Task: estimate the GFN1-xTB (tight binding) result for Ga2AlBAs4 [R3m, #160].
Answer: elastic constant C44 28.27 GPa, Poisson's ratio (Hill average) 0.315, Vickers hardness (empirical estimate) 4.805 GPa, longitudinal speed of sound in a polycrystal 4.958 km/s, transverse speed of sound in a polycrystal 2.577 km/s and elastic Debye temperature 312.9 K

Task: estimate the DFT-PBEsol result for PbSr3S4 [P4/mmm, #123] (lattice parameters set to BaSr3S4 values) (remark: without LO-TO splitting).
Answer: highest zone-center phonon frequency 227 cm-1

Task: estimate the DFT-HSE06 result for Al4As3Bi [P-43m, #215] (remark: without LO-TO splitting).
Answer: highest zone-center phonon frequency 388 cm-1

Q: What does DFT-r2SCAN give for BaPtAs2O8 [C2/m, #12]?
A: The formation energy is -1.57 eV/atom.

Task: estimate the PET-OMAD-S (machine-learned potential) result for SrSn2Se3 [Immm, #71].
Answer: volume 27.8 Å³/atom

Q: What does rSCAN give for CsAlSi [P-6m2, #187]?
A: The computed smallest direct gap is 0.754 eV.

Task: estimate the CHGNet 0.3.0 (machine-learned potential) result for FeSi-type RuSi [P2_13, #198] (-1.5% strain applied along the [001] axis).
Answer: volume 13.1 Å³/atom

Q: What does r2SCAN+D4 give for CaHgAsCl [R-3m] (remark: doubtful: the gap is so narrow that the bands may be inverted)?
A: The mean electron effective mass is 0.08 m_e.

Task: estimate the HISS result for AlLa2Y [I-4m2, #119].
Answer: mean Fermi velocity 3.255 10⁵ m/s

Task: estimate the DSH result for Li3TaO4 [C2/m] (-2% biaxial strain in the (001) plane).
Answer: computed smallest direct gap 5.348 eV
In the lab, unstrained Li3TaO4 (alloy, Fm-3m) shows a smallest direct gap of 4.95 eV (diffuse reflectance).

Q: What does optB86b-vdW give for K2ZnS2 [Ibam]?
A: The computed smallest direct gap is 2.619 eV.
Experiment gives it a band gap of 3.9 eV (powder, diffuse reflectance).

Q: What does MS1 give for SrHf2Pt2 [I4/mmm, #139]?
A: The density of states within about 0.2 eV of the Fermi level is 0.568 states/eV per atom.

Q: What does DFT-PBEsol give for CuAl4GaO8 [R3m]?
A: The shear modulus (Hill average) is 80.08 GPa, the Young's modulus (Hill average) is 211.9 GPa, the highest zone-centre vibration of the computed cell is 769.3 cm⁻¹, the energy of mixing from CuGa5O8 and CuAl5O8 in the F-43m structure is 14.93 meV/atom, the Poisson's ratio (Hill average) is 0.323 and the longitudinal speed of sound in a polycrystal is 8.138 km/s.

Q: What does DD-PBE0 give for AlSiS [R-3m, #166]?
A: The computed band gap is 1.73 eV.

Q: What does DFT-HSE06 give for AlBNP [Pmc2_1, #26] (-1.5% equibiaxial strain in (100))?
A: The computed band gap is 1.57 eV.

Task: estimate the DFT-PBEsol result for RbRhTe2 [R-3m].
Answer: bulk modulus 45 GPa